Simulation summary

compound	space group	case	experimental value	method	remark	result
LuAlH6	R-3m	at 8 GPa	-	r2SCAN meta-GGA	-	volume 7 A^3/atom
SrAgAs	Immm	-	-	PET-MAD-S 1.6 (machine-learned potential)	-	lowest zone-centre optic mode frequency (negative when imaginary) 47.40 cm⁻¹
C6H5N3OS	P21	-	-	rVV10	-	computed band-gap energy 2.4 eV
IrAl8	I4/mmm	-	-	DFT (PBEsol)	-	N(E) within ~0.2 eV of E_F 0.443 states/eV per atom
AgCo4Ni3	P3m1	-0.75% biaxial strain in the (0001) plane	-	DFT (PBEsol)	-	lattice parameter a 2.502 Å; cell parameter along the c axis 16.43 Å; ρ 9.689 g/cm³; average distance from each atom to its closest neighbor 2.443 Å; shortest Ag–X distance (X in the first shell) 2.502 Å; longest Ag bond length in the first coordination shell 2.731 Å
C6At6	P21/c	-	-	rVV10	-	elastic Debye temperature θ_D 143.2 K
Ni3Pd	I4/mmm	no spin	-	r2SCAN meta-GGA	-	N(E) within ~0.4 eV of E_F 2.175 states/eV per atom
ordered K0.75Na0.25NbO3	Im-3m	-	-	HSE06 hybrid DFT	-	computed band-gap energy 2.9 eV
Ti4CrMoPt2	P4/mmm	-	-	AM05	-	computed band-gap energy 0.0 eV
Pd2As	Cmc21	-2.4% biaxial strain in the (001) plane	Pd2As (Cmc21): a = 3.245, b = 16.844, c = 6.576 Å (on the paper's own axes); unstrained Pd2As (α): density 10.54 g/cm³ (X-ray density)	r2SCAN meta-GGA	-	lattice parameter a 3.322 Å; b-axis lattice constant 16.47 Å; cell parameter along the c axis 6.749 Å; ρ 10.35 g/cm³; average distance from each atom to its closest neighbor 2.550 Å; shortest As–X distance (X in the first shell) 2.514 Å
Y3Co7Cu2	R-3m	-	-	HSE06 hybrid DFT	doubtful	E_f -0.2 eV/atom
Zr5In2N3	R-3m	-	-	DFT (PBEsol)	-	E_f -1.4 eV/atom
VRh2	I4/mmm	on the lattice of CrRh2	-	HSE06 hybrid DFT	-	computed band-gap energy 0.0 eV
Cu2GeS3	Imm2	+0.5% biaxial strain in the (001) plane	-	DFT (PBEsol)	-	N(E) within ~0.2 eV of E_F 0.106 states/eV per atom; total energy per atom referenced to zero strain 0.227 meV/atom; mean in-plane stress σ_∥ (positive = tensile) 0.459 GPa
Ti5Mg2	C2/m	-	-	PET-OMat-S (machine-learned potential)	-	E_f 0.2 eV/atom
RuPd3Ge2Si2	P4mm	+1.5% biaxial strain in the (001) plane, other dimensions held	-	PBEsol+DMFT	-	largest long-lived d-shell local moment in the paramagnetic state 0.386 μ_B; maximum equal-time d-shell moment 1.476 μ_B; m*/m_band 1.607
ordered Ga0.2Al0.8Sb0.4As0.6	I-4m2	-	-	HSE06 hybrid DFT	-	stiffness matrix element C33 100.9 GPa; stiffness matrix element C44 49.70 GPa; VRH Poisson's ratio 0.249; Vickers hardness (empirical model) 5.990 GPa; longitudinal sound speed in the polycrystalline material 5.287 km s⁻¹; transverse elastic wave velocity in the polycrystal 3.055 km s⁻¹
La4VP2Se	P2/m	-	-	HSE06 hybrid DFT	not the ground state	lowest zone-centre optic mode frequency (negative when imaginary) 62.56 cm⁻¹
TaNbCo5Ni	P4/mmm	-	-	HSE12s	-	computed band-gap energy 0.0 eV
Mg3WAu12	P4/mmm	on the lattice of Mg3WPt12	-	DFT (PBEsol)	-	N(E) within ~0.4 eV of E_F 0.576 states/eV per atom
C17H13F3O5S	P-1	at 2 GPa	-	rVV10	-	harmonic mean of the directional hole effective masses 1.715 m0
CaAu5Si2	Immm	-	-	r2SCAN meta-GGA	-	volume 19 A^3/atom
Cd2HgS2Te	Imm2	-	-	MACE-MPA-0 (machine-learned potential)	-	bulk modulus B 41 GPa
Mo6MnFeAl4C4	Cm	+0.8% uniaxial strain along [010]	-	HSE06 hybrid DFT	-	computed band-gap energy 0.0 eV
ordered Bi2Se0.5S0.5Te2	Pm	-	-	r²SCAN+D3(BJ)	-	harmonic mean of the directional hole effective masses 0.304 m0
Sr2ZrPt3Sb4	P-4m2	-	-	r2SCAN meta-GGA	without LO-TO splitting	highest phonon wavenumber at q = 0 (without LO–TO splitting) 218 cm⁻¹
C2H3P	Cmc21	on the lattice of C2H3As	-	RS-DDH+SOC	-	computed band-gap energy 6.5 eV
BaCu2SiSe4	I222	+1.6% uniaxial strain along [100]	-	HSE06 hybrid DFT	-	longest Ba bond length in the first coordination shell 3.399 Å; average Poisson strain -0.735 %
As2SSe2	C2/m	-	-	LDA+SOC	-	average electron effective mass 0.14 m0
Mg2Pt2ZnIn	P-4m2	at 8 GPa	-	HSE06 hybrid DFT	-	volume 19 A^3/atom
C7H6FN3O4S2	P1	+1.2% biaxial strain in the (001) plane	-	HSE06+BSE	-	binding energy of the lowest Q = 0 exciton 1.715 eV; optical gap (lowest bright exciton) 3.217 eV; index of refraction at 589 nm (excitons included) 1.859
LaFCl2	R3m	-	-	optB86b-vdW	-	computed band-gap energy 4.1 eV